First-principles data

* rhombohedral Ga4BN4As (space group R3m, no. 160), external pressure of 1 GPa: rev-vdW-DF2 volume 12.6 Å³/atom
* MoRu4Co3 (space group Cmm2), at 1.5 GPa: r²SCAN volume 12.7 Å³/atom
* Al7Sb5As2 (space group R3m), +2% biaxial strain in the (0001) plane: PET-OMAD-S (machine-learned potential) volume 28.1 Å³/atom
* orthorhombic MoSn2 (space group Fddd, no. 70): SevenNet-0 (machine-learned potential) volume 21.5 Å³/atom
* cubic MoCu3 (space group Fm-3m, no. 225): r²SCAN volume 12.6 Å³/atom
* In3Ga2As3Sb2 (space group I-4m2), -2.4% uniaxial strain along [100]: PET-MAD-S 1.6 (machine-learned potential) volume 28.2 Å³/atom
* rhombohedral SrBi2S4 (space group R-3m, no. 166): LDA volume 24.9 Å³/atom
* AgCd (space group Pm-3m): PBEsol volume 18.2 Å³/atom [measured: volume 18.46 Å³/atom (diffraction)]
* monoclinic AuInGeSe2S2 (space group C2, no. 5), +1.6% uniaxial strain parallel to [100]: r²SCAN volume 24.8 Å³/atom
* orthorhombic Mo2WCo5Ni4 (space group Pmm2, no. 25): r²SCAN volume 11.4 Å³/atom
* hexagonal ordered Hf2CTe0.5Se0.5 (space group P-6m2, no. 187): r2SCAN+rVV10 volume 16.5 Å³/atom
* trigonal CoCu3Al6 (space group P3m1, no. 156): r²SCAN volume 14.2 Å³/atom
* anatase-type ZrO2 (space group I4_1/amd, no. 141): TM volume 14.4 Å³/atom [measured: ZrO2 (P21/c): volume 11.73 Å³/atom (298 K, diffraction)]
* hexagonal InAl2C (space group P6_3/mmc, no. 194), external pressure of 2 GPa: r2SCAN+rVV10 volume 14.4 Å³/atom
* hexagonal WO3 (space group P6/mmm, no. 191): rVV10 volume 11.1 Å³/atom [measured: WO3 (P21/c): volume 13.22 Å³/atom (diffraction)]
* orthorhombic ordered MgP0.5As1.5 (space group Cmc2_1, no. 36): PET-MAD-S 1.6 (machine-learned potential) volume 24.2 Å³/atom